With r2SCANh, we obtain for CaLiP7 (Pna21) a formation energy from the elements of -0.48 eV per atom.
With r2SCAN, on the structure from r2SCAN+rVV10, we obtain for Sb2S3 (Pnn2) an optical relative permittivity at the r²SCAN level of 8.27. As measured, Sb2S3 (phase not stated) has an electronic permittivity of 7.2 (single crystal, in the basal plane, 90 K, far-infrared reflectivity).
Calculations on Hf2PbO5 (Amm2) with DFT (PBE) yield a calculated smallest valence-to-conduction band separation at the same k-point of 2.91 eV.
With r2SCAN+rVV10, we obtain for NbBr2Cl2 (Immm) a volume per atom of 26.6 Å³ per atom.
Calculations on HfFeTe (F-43m) with DFT (PBE) yield a theoretical density of 10.80 g/cm³, an E_compound − E_competing phases of 143 meV atom⁻¹ and a cohesive energy (E_coh) of 5.02 eV per atom.
Calculations on Na3RbO2 (P4/nmm) (start: r²SCAN) with G0W0@r2SCAN yield a minimum direct G0W0 band gap (r2SCAN starting point) of 4.29 eV and an Eg,dir − Eg (G0W0 on r2SCAN) of 0.00 eV.
Calculations on CaUF6 (P-6m2) with DFT (r2SCAN) (remark: the magnetic order is undecided) yield a magnetic moment per atom of 0.25 μ_B/atom.
With hybrid DFT (HSE06), we obtain for MgCa2P2 (Pmc21) a volume per atom of 23.9 Å³ per atom.
With r2SCAN+rVV10, we obtain for MnHgAgCl5 (Cc) a maximum local moment m_max of 4.37 μB, a Js of 0.00 T and an E(lowest non-FM order) − E(FM) of -16 meV per magnetic atom.
With r2SCAN+U, we obtain for FeMnF5 (Ima2) a theoretical density of 4.12 g/cm³ and an E_compound − E_competing phases of 41 meV atom⁻¹.
With DFT (r2SCAN), we obtain for CrB3P5 (P3m1) a formation energy from the elements of -0.41 eV per atom.
With hybrid DFT (HSE06), we obtain for Ag2S3 (Cmcm) a calculated bandgap of 1.00 eV.
Calculations on TaLi6KO6 (R-3m) with DFT (r2SCAN) yield a magnetic moment per atom of 0.00 μ_B/atom.
Calculations on LuRbF4 (P21/m) with DFT (r2SCAN) yield a theoretical density of 6.43 g/cm³, an E_compound − E_competing phases of 50 meV atom⁻¹ and a cohesive energy (E_coh) of 5.31 eV per atom.
Calculations on MgNiSi (Imma) (no spin) with DFT (r2SCAN) yield a formation energy from the elements of -0.40 eV per atom.
Calculations on Hg2OBr (C2/c) with r2SCAN+D4 yield a theoretical density of 9.59 g/cm³ and an E_compound − E_competing phases of 14 meV atom⁻¹.
Calculations on LuLiS2 (R-3m) with DD-r2SCANH with spin-orbit coupling yield an excess of the smallest direct bandgap over the fundamental bandgap at the DD-r2SCANH level of 1.28 eV.
With r2SCAN+U, we obtain for thortveitite-type Mn2P2O7 a volume per atom of 11.5 Å³ per atom. As measured, it has a volume of 11.45 Å³/atom (diffraction).
With hybrid DFT (HSE06), we obtain for LiBiTe2 (R-3m) a calculated smallest valence-to-conduction band separation at the same k-point of 1.51 eV.
With hybrid DFT (HSE06), we obtain for ReLiO4 (P63mc) a calculated smallest valence-to-conduction band separation at the same k-point of 5.98 eV.
With r2SCAN+rVV10, we obtain for SrBaCs2I6 (P21/c) a magnetic moment per atom of 0.00 μ_B/atom.
With DFT (r2SCAN), we obtain for AuSiP (R3m) a formation energy from the elements of -0.24 eV per atom.
With DFT (r2SCAN), we obtain for CuTaB2O6 (R-3) a formation energy from the elements of -2.35 eV per atom.
Calculations on MnBaO2 (C2/c) with a learned potential, on a structure that the potential relaxed and DFT didn't yield a MLIP-relaxed volume (no DFT relaxation) of 17.06 Å³ per atom, a MLIP formation energy (MLIP-relaxed structure, no DFT relaxation) of -2.364 eV per atom and a machine-learned force field energy above the hull of competing phases (MLFF-optimised geometry, not optimised by DFT) of 134 meV atom⁻¹.